Calculated properties

- rock-salt SrO in Fm-3m, +2.4% biaxial strain in the (110) plane, other dimensions held: PBEsol (remark: without LO-TO splitting) highest zone-center phonon 186 cm-1 [experiment: unstrained SrO (Fm-3m): highest zone-centre phonon 224.2 cm⁻¹ (TO mode)]
- Au1 N1 Sr6 in C2/m: PET-MAD-S 1.6 (machine-learned potential) (remark: without LO-TO splitting) highest zone-center phonon 277 cm-1
- γ′-Ni3Al in Pm-3m, +2% uniaxial strain along [001]: PET-OMat-S (machine-learned potential) (remark: without LO-TO splitting) highest zone-center phonon 331 cm-1
- In2Ga2BAs5 in I-4m2, +1.5% uniaxial strain along [110]: GAM (remark: without LO-TO splitting) highest zone-center phonon 508 cm-1
- Cs1 H2 I4 K1 in I422, at 1 GPa: CHGNet 0.3.0 (machine-learned potential) (remark: without LO-TO splitting) highest zone-center phonon 336 cm-1
- Ag1 S1 Sb1 in C2/m, at 4.5 GPa: PBEsol (remark: without LO-TO splitting) highest zone-center phonon 267 cm-1
- RbAgPo in P4/nmm: PET-MAD-S 1.6 (machine-learned potential) (remark: without LO-TO splitting) highest zone-center phonon 96 cm-1
- Si1 Ta1 Ti1 in I4/mmm: PET-MAD-S 1.6 (machine-learned potential) (remark: without LO-TO splitting) highest zone-center phonon 398 cm-1
- H2 Na2 S1 in C2/c: r2SCAN (remark: without LO-TO splitting) highest zone-center phonon 4204 cm-1
- Be2 Se5 Sn1 Zn2 in Imm2: PET-OMat-S+D3(BJ) (machine-learned potential) (remark: without LO-TO splitting) highest zone-center phonon 552 cm-1
- MgInAlTe4 in I-4, -2% uniaxial strain along [100]: r2SCAN (remark: without LO-TO splitting) highest zone-center phonon 321 cm-1
- HgHfF6 in Fm-3m: PBEsol (remark: without LO-TO splitting) highest zone-center phonon 642 cm-1